Simulation summary

La6Ge2Se3S (C2) / DFT (r2SCAN) / average volume per atom: 29.0 Å3/atom
monoclinic ordered Ge0.625Si0.375 (Pm) / DFT-PBEsol / average volume per atom: 21.6 Å3/atom
tetragonal Mg-Ir-Ag compound Mg3Ir2Ag (P4/mmm) / hybrid DFT (HSE06) / average volume per atom: 15.7 Å3/atom
rhombohedral In2Al5As6P (R3m) / DFT (r2SCAN) / average volume per atom: 24.0 Å3/atom
rhombohedral Sr-Ni-Cu-Al compound SrNiCuAl (R3m) / DFT (r2SCAN) / average volume per atom: 20.3 Å3/atom
trigonal potassium iridium sulfide KIrS2 (P-3m1) / MS1 / average volume per atom: 20.4 Å3/atom
monoclinic ordered CdSnAsP0.5Sb0.5 (C2) / DFT-PBEsol / average volume per atom: 28.6 Å3/atom
rhombohedral lithium scandium tin oxide LiScSn2O6 (R3) / DFT-PBEsol / average volume per atom: 11.5 Å3/atom
trigonal TiSiC2 (P3m1), -3% axial strain in the [0001] direction / OFR2 / average volume per atom: 11.5 Å3/atom
tetragonal chromium copper scandium nitride CrCu2ScN (P4/mmm) / rev-vdW-DF2 / average volume per atom: 12.6 Å3/atom
Bi2ZrO5 (Cmc21) / PET-OMat-S (machine-learned potential) / average volume per atom: 17.3 Å3/atom
monoclinic ordered InP0.25As0.75 (Pm) / optPBE-vdW / average volume per atom: 29.2 Å3/atom
CoMnO3 (R3) / MACE-MPA-0 (machine-learned potential) / average volume per atom: 10.4 Å3/atom
monoclinic zinc silver gallium telluride ZnAgGaTe3 (Cm) / PET-MAD-S 1.6 (machine-learned potential) / average volume per atom: 30.1 Å3/atom
rhombohedral silver gold sulfide Ag3AuS2 (R32) / DFT-PBEsol / average volume per atom: 22.7 Å3/atom [lab value: Ag3AuS2 (P4132): volume 19.13 Å³/atom (diffraction)]
rhombohedral strontium aluminum hafnium oxide SrAl2HfO6 (R3) / mBEEF / average volume per atom: 10.6 Å3/atom